Calculated properties

According to HISS, Co2N (Pnnm) (remark: doubtful: it relaxed to a cell whose proportions differ from the given one's by over 8%) has an atomic volume of 8.7 Å3/atom. Measurements on Co2N (Pnnm) find a volume of 9.52 Å³/atom (diffraction).

At the BEEF-vdW level, Zr5TiZn2In4 (I4/mmm) shows a calculated band-gap energy of 0.00 eV.

At the r2SCAN+rVV10 level, GeF4 (I-43m) shows an atomic volume of 14.2 Å3/atom. Experiment gives it a volume of 16.50 Å³/atom (diffraction).

At the HSE level, indium scandium oxide (InScO3) (R32) shows a calculated band-gap energy of 4.51 eV.

At the r²SCAN level, VO (P-62m) shows an atomic volume of 9.7 Å3/atom. When VO (Fm-3m) is measured, the volume is 8.57 Å³/atom (diffraction).

According to mTASK, Al3As2Sb (I-4m2) (+0.75% (110) biaxial strain) has a calculated smallest direct gap of 2.561 eV.

According to rMS-RPBEl, intermetallic Ti3Ag (P4/mmm) has an atomic volume of 17.3 Å3/atom. In experiments on Ti3Ag (P4/mmm), the volume is 17.31 Å³/atom (diffraction).

At the HSE level, intermetallic Ta2CoAl3 (R-3m) shows a formation enthalpy of -0.35 eV/atom.

According to MVS, intermetallic Ti3IrCo2 (P4/mmm) has a net magnetization of 0.43 Bohr magnetons per atom.

According to GGA-PBEsol, Sc4TeSe5 (C2) (remark: doubtful) has a static dielectric constant ε_0 of 27.3.

At the optB88-vdW level, MgHg3RhNi (C2/m) (at 8 GPa) shows an atomic volume of 19.3 Å3/atom.

According to GGA-PBEsol, NdGeBi (Cmcm) has an atomic volume of 26.0 Å3/atom.

According to rVV10, Pt2Se3Te (P3m1) (+1% uniaxial strain along [1-100]) has a frequency of the lowest Γ-point optical mode (negative values denote imaginary frequencies) of 33.35 1/cm.

According to r²SCAN, Hg2STe (P3m1) (constrained to the Cd2STe lattice) has an average distance from each atom to its closest neighbor of 2.622 Å and a Hg-site bond length averaged over the 4 nearest neighbours of 2.699 Å.

At the r2SCAN+D3(BJ) level, calcium aluminum arsenide (Ca4AlAs) (P4/mmm) shows a formation enthalpy of -0.63 eV/atom.

At the HSE level, pyrite-type SiO2 (Pa-3) shows an atomic volume of 7.2 Å3/atom. In the lab, SiO2 (P3221) shows a volume of 12.57 Å³/atom (diffraction).

According to HSE, tantalum nickel silicide (Ta2NiSi2) (Immm) has an average DOS within approximately ±0.2 eV of the Fermi level of 0.161 states/eV per atom.

At the r²SCAN level, NbO2 (C2/m) shows an atomic volume of 13.2 Å3/atom. As measured, NbO2 (I41/a) has a volume of 11.72 Å³/atom (diffraction).

According to GGA-PBEsol, beta-V2N (P-31m) has an average DOS within approximately ±0.4 eV of the Fermi level of 0.603 states/eV per atom and a highest phonon frequency at q = 0 for the cell used in the calculation of 690.2 1/cm.

At the GFN1-xTB (tight binding) level, In4As3Sb (R3m) (-1.5% biaxial strain in the (0001) plane) shows an atomic volume of 29.3 Å3/atom.

At the GGA-PBEsol level, Al2Ga2BP5 (R3m) (+1.5% (10-10) biaxial strain) (remark: doubtful) shows a static dielectric constant ε_0 of 11.7.

At the vdW-DF level, rocksaline MoMgN2 shows a calculated smallest direct gap of 1.607 eV.

According to r²SCAN, Y2N (R-3m) (on the lattice of In2N) has a frequency of the lowest Γ-point optical mode (negative values denote imaginary frequencies) of 44.41 1/cm.

At the r2SCAN+SOC level, Sr2MgZn (R3m) shows an average DOS within approximately ±0.2 eV of the Fermi level of 0.965 states/eV per atom and an average v_F of 4.305 10⁵ m/s.

According to LDA, AuCa2O2Br (R-3m) (-3% (0001) biaxial strain) has a calculated smallest direct gap of 2.915 eV.

At the GGA-PBEsol level, gallium aluminum antimonide (GaAl2Sb3) (I-4m2) (at p = 1 GPa) shows a frequency of the lowest Γ-point optical mode (negative values denote imaginary frequencies) of 53.50 1/cm, an average lattice thermal conductivity at 300 K of 30.69 W/m·K, a 300 K lattice thermal conductivity (LTC) transverse to the c axis of 31.97 W/m·K and a κ_l,avg (300 K, no isotope scattering) of 31.34 W/m·K.

At the PET-OMat-S (machine-learned potential) level, intermetallic HfTiCu4In2 (P4/mmm) shows a frequency of the lowest Γ-point optical mode (negative values denote imaginary frequencies) of 54.34 1/cm.

At the SevenNet-l3i5 (machine-learned potential) level, VGeW (I4mm) shows a G_H of 43.20 GPa, a Hill-averaged Young's modulus of 119.6 GPa, an elastic stiffness constant C11 of 257.9 GPa, an elastic stiffness constant C12 of 204.9 GPa, an elastic stiffness constant C13 of 148.7 GPa and an elastic stiffness constant C33 of 159.1 GPa.

At the PET-OMat-S (machine-learned potential) level, calcium cobalt oxide (CaCo2O6) (P-31m) (under uniaxial strain of +2.25% in the [11-20] direction) shows a frequency of the lowest Γ-point optical mode (negative values denote imaginary frequencies) of 165.8 1/cm.

According to GGA-PBEsol, intermetallic V3Cu2 (I4/mmm) (at p = 6 GPa) has a frequency of the lowest Γ-point optical mode (negative values denote imaginary frequencies) of 158.2 1/cm.

At the r²SCAN level, V2Ti2CN3 (Cmmm) shows a formation enthalpy of -1.40 eV/atom.

According to PBEsol+DMFT, lanthanum cobalt phosphide (LaCoP) (I41md) ((001) in-plane biaxial strain of +1.6%, no out-of-plane cell relaxation) has a largest long-lived d-shell local moment in the paramagnetic state of 0.388 μ_B, a largest instantaneous d-shell magnetic moment of 1.469 μ_B and a quasiparticle mass renormalisation of 1.503.